DFT results

r²SCAN run on N6 Y1 Zr4 (space group No. 63) finished: volume = 13 Å³/atom
r²SCAN run on Gd1 O16 V4 Yb3 (space group No. 21) finished: volume = 13 Å³/atom
r²SCAN run on In2 Mg1 O6 Sn1 (space group No. 146) finished: volume = 12 Å³/atom
r²SCAN run on Al1 Ca6 Mg1 (space group No. 139) finished: volume = 35 Å³/atom
r²SCAN run on Ag2 F8 Sr1 Zn1 (space group No. 2) finished: volume = 14 Å³/atom
r2SCAN+rVV10 run on Au3 Ba8 Pd1 (space group No. 166) finished: volume = 47 Å³/atom
r²SCAN run on Ba1 F5 Ga1 (space group No. 4) finished: volume = 14 Å³/atom; vs expt.: Ba1 F5 Ga1 (P212121): volume = 14.02 Å³/atom (diffraction)
r2SCAN+rVV10 run on Sr2LaPaS6 (space group R3) finished: volume = 29 Å³/atom
r2SCAN+rVV10 run on RbBi4S6 (space group Cmcm) finished: volume = 27 Å³/atom
r²SCAN run on F6 Ir1 Ra1 (space group No. 166) finished: volume = 16 Å³/atom
r²SCAN run on Ga1 Ge1 Ni6 (space group No. 123) finished: volume = 11 Å³/atom
r²SCAN run on Am1 Li3 Sb2 (space group No. 164) finished: volume = 22 Å³/atom
r²SCAN run on In9 Pt13 (space group No. 12) finished: volume = 18 Å³/atom
r²SCAN run on Cd1 Mg2 N4 W1 (space group No. 31) finished: volume = 14 Å³/atom
r²SCAN run on SrCaCd2Pb2 (space group P3m1) finished: volume = 29 Å³/atom
r2SCAN+rVV10 run on C₁₀H₉BrClNO₂ (space group No. 4) finished: volume = 10 Å³/atom; vs expt.: volume = 10.69 Å³/atom (110 K, diffraction)
r2SCAN+rVV10 run on NaLi2Tl3Br6 (space group C2/m) finished: volume = 28 Å³/atom
r2SCAN+U run on Ce4 Mg1 O12 Ti3 (space group No. 2) finished: volume = 12 Å³/atom
r²SCAN run on Fe1 Ni1 Pd1 (space group No. 12) finished: volume = 13 Å³/atom
r²SCAN run on Pt9 V1 Zn2 (space group No. 123) finished: volume = 15 Å³/atom
r2SCAN+rVV10 run on Ag2WSe4 (space group I-42m) finished: volume = 27 Å³/atom
r²SCAN run on Al8 Au4 Ca1 Si1 (space group No. 139) finished: volume = 18 Å³/atom
r²SCAN run on Cu2SiSe3 (space group Imm2) finished: volume = 21 Å³/atom
r²SCAN run on Cs2ThMo3O12 (space group Pnnm) finished: volume = 19 Å³/atom; vs expt.: volume = 19.08 Å³/atom (293 K, diffraction)